{"formula": "NaCl-type NaI", "experiment": "static permittivity 7.28 (NaCl type)", "xc": "DFT (PBE)", "static permittivity": 8.3}
{"formula": "D-type Er₂S₃", "xc": "BLYP", "energy of formation [eV per atom]": -2.15}
{"formula": "CsCl-type PdAl", "experiment": "a = 3.036 Å (CsCl type, high-temperature form)", "xc": "r2SCAN+D3", "lattice constant a [Å]": 3.035}
{"formula": "skutterudite CoAs3", "sg": "Im-3", "xc": "DFT (PBE)", "elastic constant C33 [GPa]": 243, "elastic constant C44 [GPa]": 77.1, "elastic constant C66 [GPa]": 77.1}
{"formula": "monoclinic NiP₂", "sg": "C2/c", "case": "based on the r2SCAN crystal structure", "experiment": "band gap 0.5 eV (monoclinic, polycrystal, thermal gap, extrapolated to 0 K, resistivity versus temperature)", "xc": "CAM-B3LYP", "calculated least direct gap [eV]": 4.26}
{"formula": "Ba₂TbNbO₆", "sg": "I4/m", "experiment": "Ba(Tb0.5Nb0.5)O3 (alloy): static permittivity 39 (ceramic, microwave frequency)", "xc": "PBE0", "static permittivity": 45.2}
{"formula": "NaCl-type YbS", "experiment": "a = 5.694 Å", "xc": "DFT (PBE)", "lattice constant a [Å]": 5.577}
{"formula": "Ga₂SnGeS₆", "sg": "Fdd2", "xc": "BEEF-vdW", "energy of formation [eV per atom]": -0.52}
{"formula": "ThOSe", "sg": "P4/nmm", "experiment": "band gap 1.65 eV (single crystal, single-crystal optical absorption)", "xc": "r2SCAN meta-GGA", "calculated least direct gap [eV]": 1.24}
{"formula": "6H-B Ba₃NiSb₂O₉", "experiment": "a = 5.837, c = 14.392 Å (diffraction)", "xc": "r2SCAN+rVV10", "lattice constant a [Å]": 5.775, "lattice constant c [Å]": 14.292}
{"formula": "beta-Ga₂O₃", "sg": "C2/m", "experiment": "a = 4.982, c = 13.433 Å (298 K, on the paper's own axes)", "xc": "r2SCAN+D4", "lattice constant a [Å]": 12.204, "lattice constant b [Å]": 3.031, "lattice constant c [Å]": 5.795, "cell angle β [degrees]": 103.82}
{"formula": "CoBr2", "sg": "P-3m1", "xc": "HSE06+D3", "remark": "D3 may have made this false; in its own antiferromagnetic order", "net moment [μB per atom]": 0.00}
{"formula": "beta-FeB", "sg": "Pnma", "experiment": "saturation moment per atom 0.55 μB (beta-FeB type, 4 K, magnetometry)", "xc": "MS2", "remark": "in its own antiferromagnetic order", "net moment [μB per atom]": 0.00}
{"formula": "TlInP₂Se₆", "sg": "P1̄", "xc": "vdW-DF2", "lattice constant a [Å]": 6.793, "lattice constant b [Å]": 7.979, "lattice constant c [Å]": 12.703, "cell angle α [degrees]": 100.04, "cell angle β [degrees]": 94.16, "cell angle γ [degrees]": 113.70}
{"formula": "cubic BaTiO3", "sg": "Pm-3m", "experiment": "band gap 3.41 eV (thermal gap from high-temperature equilibrium conductivity (above 600 C), conductivity minimum vs PO2)", "xc": "DFT (PBEsol)", "calculated band gap [eV]": 1.80}
{"formula": "orthorhombic I", "experiment": "band gap 1.3 eV", "xc": "PBE0", "calculated band gap [eV]": 2.76}
{"formula": "alpha-SrSiO₃", "xc": "r2SCAN meta-GGA", "cohesive energy [eV per atom]": 6.27}
{"formula": "H-phase Ti₂CS", "experiment": "bulk modulus 191 GPa (powder, synchrotron X-ray diffraction in a diamond anvil cell to 47 GPa)", "xc": "MS2", "bulk modulus [GPa]": 192}
{"formula": "Sn₂P₂Se₆", "sg": "P2₁/c", "case": "r2SCAN+rVV10 optimized structure", "experiment": "band gap 1.73 eV (single crystal)", "xc": "HSE06 with spin-orbit coupling", "calculated least direct gap [eV]": 1.85}
{"formula": "rock-salt EuS", "sg": "Fm3̄m", "experiment": "saturation moment per atom 3.5 μB (fcc)", "xc": "revPBE", "net moment [μB per atom]": 3.50}
{"formula": "orthorhombic perovskite SrZrO₃", "sg": "Pnma", "experiment": "a = 4.101 Å (perovskite, on the paper's own axes)", "xc": "rev-vdW-DF2", "lattice constant a [Å]": 5.845, "lattice constant b [Å]": 8.212, "lattice constant c [Å]": 5.794}
{"formula": "CsTmZnTe3", "sg": "Cmcm", "xc": "PBE0", "remark": "4f levels left out", "calculated band gap [eV]": 2.80}
{"formula": "In6S7", "sg": "P21/m", "case": "on the r2SCAN structure", "experiment": "band gap 0.93 eV (optical band-edge spectroscopy)", "xc": "r2SCAN's gap plus its shift to 300 K, by r2SCAN's harmonic phonons, and in part a learned potential's expansion of a structure that it relaxed and DFT didn't", "calculated band gap [eV]": 0.40}
{"formula": "wolframite-type MgWO₄", "sg": "P2/c", "experiment": "formation enthalpy -1515.1 kJ/mol (298 K)", "xc": "PBE+U", "energy of formation [eV per atom]": -2.56}